Computed values

Within Boltzmann equation in PBEsol, HfSiO4 [I41/amd] (temperature: 300) is found to have a mean lattice thermal conductivity at 300 K by the Boltzmann equation in PBEsol of 19.47 W/(m K), a lattice thermal conductivity in its worst direction at 300 K by the Boltzmann equation in PBEsol of 18.75 W/(m K), a ratio of the best direction's lattice thermal conductivity to the worst's at 300 K by the Boltzmann equation in PBEsol of 1.12, a mean width of the phonons, as a share of their frequency, at 300 K by the Boltzmann equation in PBEsol of 1.08 % and a share of the lattice thermal conductivity that is tunnelling between modes at 300 K by the Boltzmann equation in PBEsol of 1.66 %. When it is measured, the thermal conductivity is 11 W/(m K) (polycrystal, 295 K).
The (100) surface of RuO2 [P42/mnm] was studied in r²SCAN, where its work function equals 5.9 eV. Measurements on RuO2 (P42/mnm) find a work function of 4.8 eV.
YU2Ni9 [R-3m] was studied in r²SCAN, where its shear modulus equals 64 GPa and its Young's modulus equals 170 GPa.
Within r²SCAN, the (011) face of MoNi3 [Pmmn] (spin-unpolarized) is found to have a work function of 5.0 eV.
Within r²SCAN+rVV10, LiTa2Se4 [Pnnm] is found to have a spin polarisation of the current, negative for the minority spin of 0.00 %, a root-mean-square Fermi velocity of 3.49 10⁵ m/s, a lowest plasma frequency of any direction of 1.30 eV, a resistivity times mean free path of 27.5 10⁻¹⁶ Ω m², a resistivity times mean free path, along the best axis of 19.2 10⁻¹⁶ Ω m² and a resistivity times mean free path, along the worst axis of 89.2 10⁻¹⁶ Ω m².
ZrCoSi [Pnma] was studied in r²SCAN, where its bulk modulus equals 165 GPa.
Within r²SCAN+rVV10, orthorhombic PrBO3 is found to have a volume of 12 Å³/atom.
The (105) face of Sc5As4S [Immm] was studied in r²SCAN, where its work function equals 3.8 eV.
layered perovskite Ca3Ti2O7 was studied in r²SCAN, where its lattice thermal conductivity along a at 300 K by the Boltzmann equation in r2SCAN equals 3.32 W/(m K), its lattice thermal conductivity along b at 300 K by the Boltzmann equation in r2SCAN equals 3.57 W/(m K), its lattice thermal conductivity along c at 300 K by the Boltzmann equation in r2SCAN equals 3.63 W/(m K), its free path beyond which half of the heat is carried at 300 K by the Boltzmann equation in r2SCAN equals 16.3 nm, its mean lattice thermal conductivity with one isotope of each element at 300 K by the Boltzmann equation in r2SCAN equals 3.51 W/(m K) and its share of the heat-carrying phonons' scattering that is by four-phonon collisions at 300 K by the Boltzmann equation in r2SCAN equals 8.6 %.
Y6WO12 [R-3] was studied in r²SCAN, where its lattice thermal conductivity along a at 300 K by the Boltzmann equation in r2SCAN equals 4.09 W/(m K), its lattice thermal conductivity along b at 300 K by the Boltzmann equation in r2SCAN equals 4.09 W/(m K), its lattice thermal conductivity along c at 300 K by the Boltzmann equation in r2SCAN equals 5.41 W/(m K), its free path beyond which half of the heat is carried at 300 K by the Boltzmann equation in r2SCAN equals 42.6 nm, its mean lattice thermal conductivity with one isotope of each element at 300 K by the Boltzmann equation in r2SCAN equals 4.53 W/(m K) and its share of the heat-carrying phonons' scattering that is by four-phonon collisions at 300 K by the Boltzmann equation in r2SCAN equals 8.1 %.
CePd5Ag2 [I4/mmm] was studied in r²SCAN+rVV10, where its shear modulus equals 50 GPa and its Young's modulus equals 134 GPa.
Within r²SCAN, Zr4TlC3 [P6_3/mmc] is found to have a volume of 16 Å³/atom.